{"formula": "Mg3HgZnS5", "sg": "R3m", "xc": "GW (G0W0 from r2SCAN)", "computed E_g (direct) [eV]": 2.449}
{"formula": "PdZrSi", "sg": "P6_3mc, no. 186", "xc": "rSCAN", "remark": "doubtful: it includes the strain energy of another functional's geometry", "heat of formation [eV atom⁻¹]": -0.91}
{"formula": "Mg6Te5Se", "sg": "C2/m", "case": "-1.2% uniaxial strain along [010]", "xc": "LAK", "remark": "doubtful", "conduction-band effective mass [m0]": 0.24}
{"formula": "Zn3MgSe3Te", "sg": "P3m1, no. 156", "xc": "r²SCAN", "conduction-band effective mass [m0]": 0.15}
{"formula": "MnS2", "sg": "P6_3mc, no. 186", "case": "90° spin spiral", "xc": "LDA", "total magnetic moment per atom [μ_B/atom]": 0.00}
{"formula": "In2MgTe4", "sg": "I422, no. 97", "case": "at p = 4 GPa", "xc": "r²SCAN", "a [Å]": 7.752, "unit-cell edge length c [Å]": 6.912, "calculated density [g/cc]": 6.112, "mean NN distance [Å]": 2.854, "experimental value": "In2MgTe4 (β-Cu2HgI4 type, I-42m) at ambient pressure: density 5.39 g/cm³"}
{"formula": "AlGa3BSb5", "sg": "R3m, no. 160", "case": "+3% biaxial strain in (0001), no Poisson relaxation", "xc": "LDA", "DOS near E_F (about ±0.2 eV) [states/eV per atom]": 0.050}
{"formula": "fluorite-type PbO2", "case": "at p = 1.5 GPa", "xc": "LDA", "DOS near E_F (about ±0.2 eV) [states/eV per atom]": 0.227, "mean Fermi velocity ⟨v_F⟩ [10⁵ m/s]": 2.261}
{"formula": "SnNb2Ba3O9", "sg": "P-3m1, no. 164", "case": "+2% biaxial strain in (10-10), no Poisson relaxation", "xc": "PBEsol+DMFT", "maximum PM-phase persistent d-shell moment [μ_B]": 0.430, "largest instantaneous d-shell magnetic moment [μ_B]": 1.509, "m*/m_band": 1.455}
{"formula": "Al3PtMn2", "sg": "Pmmm, no. 47", "case": "up-down-up-down spin configuration", "xc": "HISS", "remark": "doubtful: it relaxed to a cell whose proportions differ from the given one's by over 8%", "DOS near E_F (about ±0.4 eV) [states/eV per atom]": 0.259, "maximum local spin moment [μ_B]": 3.994, "E − E(FM start) [meV per Mn atom]": -135.5}
{"formula": "YbRbSe2", "sg": "R-3m, no. 166", "case": "with the lattice vectors of RbEuSe2", "xc": "HSE06", "remark": "4f levels left out", "computed band gap E_g [eV]": 3.10}
{"formula": "SnPtZn2", "sg": "Cmc2_1, no. 36", "xc": "r²SCAN", "average volume per atom [A^3/atom]": 18.0}
{"formula": "Tb2O3", "sg": "P-3m1", "case": "+2% biaxial strain in the (0001) plane", "xc": "GGA-PBEsol", "total magnetic moment per atom [μ_B/atom]": 2.40}
{"formula": "15R-ZnS", "case": "under uniaxial strain of -0.75% in the [0001] direction", "xc": "vdW-DF-C09", "conduction-band effective mass [m0]": 0.16, "experimental value": "unstrained ZnS (phase not stated): electron mass 0.27 m_e"}
{"formula": "cubic perovskite TiCaO3", "xc": "HSE06", "computed E_g (direct) [eV]": 3.905, "median optical transition energy E_med [eV]": 7.851, "experimental value": "TiCaO3 (orthorhombic perovskite, Pnma): smallest direct gap 3.5 eV (Gamma-Gamma, approximate)"}
{"formula": "NaNbO3", "sg": "P4mm", "case": "+3.6% shear strain between [001] and [110]", "xc": "r²SCAN", "computed E_g (direct) [eV]": 3.332, "experimental value": "unstrained NaNbO3 (Pbcm): smallest direct gap 4.45 eV (295 K, spectroscopic ellipsometry)"}
{"formula": "Sn2GePb", "sg": "P-6m2, no. 187", "xc": "PET-OMAD-S (machine-learned potential)", "incompressibility [GPa]": 40}
{"formula": "AgPd2RhMg4", "sg": "R-3m, no. 166", "case": "+3% isotropic strain within the (11-20) plane", "xc": "HSE03", "DOS near E_F (about ±0.2 eV) [states/eV per atom]": 0.373}
{"formula": "KCsTeSe", "sg": "P3m1, no. 156", "case": "with the lattice vectors of CsRbTeSe", "xc": "r²SCAN", "directional harmonic mean hole mass ⟨1/m_h*⟩⁻¹ [m0]": 1.760}
{"formula": "AlInS2", "sg": "R-3m, no. 166", "xc": "SevenNet-0 (machine-learned potential)", "remark": "without LO-TO splitting", "highest-frequency Γ mode without LO–TO splitting [cm-1]": 361}
{"formula": "Sn2TaSe6", "sg": "C2/m, no. 12", "xc": "rVV10", "DOS near E_F (about ±0.2 eV) [states/eV per atom]": 0.269}
{"formula": "BiTe", "sg": "Fm-3m, no. 225", "xc": "MACE-MPA-0 (machine-learned potential)", "average volume per atom [A^3/atom]": 34.4, "experimental value": "volume 33.85 Å³/atom (diffraction)"}
{"formula": "Lu4GeAsSe2", "sg": "P2/m", "xc": "GGA-PBEsol", "heat of formation [eV atom⁻¹]": -1.48}
{"formula": "TiPd3TeSe7", "sg": "Cm, no. 8", "xc": "HSE06+D3(BJ)", "DOS near E_F (about ±0.4 eV) [states/eV per atom]": 0.230}